Computed values

L12 HfIr₃, P = 2 GPa by DFT-r2SCAN (remark: without LO-TO splitting) → highest zone-center phonon frequency 178 cm⁻¹
SrHfSi2O7 (space group Cmcm) by DFT-r2SCAN (remark: without LO-TO splitting) → highest zone-center phonon frequency 1225 cm⁻¹
intermetallic SrMgPt₂Sn (space group I4̄m2, #119) by DFT-PBEsol → computed band gap 0.0 eV
Sc2Zn (space group I4/mmm), on the lattice of Hf2Zn by DFT-HSE06 → density of states within about 0.2 eV of the Fermi level 0.596 states/eV per atom, mean Fermi velocity 3.065 10⁵ m/s
SrGe2 (space group R-3m) by DFT-PBEsol (remark: doubtful) → resistivity at 300 K 37 μΩ cm
CdHg₄SeS₂Te₂ (space group Cm, #8) by SevenNet-l3i5 (machine-learned potential) → transverse speed of sound in a polycrystal 1.320 km/s, elastic Debye temperature 140.4 K
LiNaSO₄ (space group I4̄, #82) by DFT-PBEsol → lowest optical phonon at the zone centre (negative if imaginary) 104.8 cm⁻¹, mean electronic relative permittivity 2.138, long-wavelength refractive index (mean over directions) 1.462, birefringence (extraordinary less ordinary index) 0.004 [lab value: LiNaSO4 (P31c): refractive index 1.495 (powder, at 589 nm, along c, grain immersion in white light)]
yttrium rhodium carbide YRhC₂ (space group Amm2, #38), +1% axial strain in the [010] direction by DFT-PBEsol → volume 13 Å³ per atom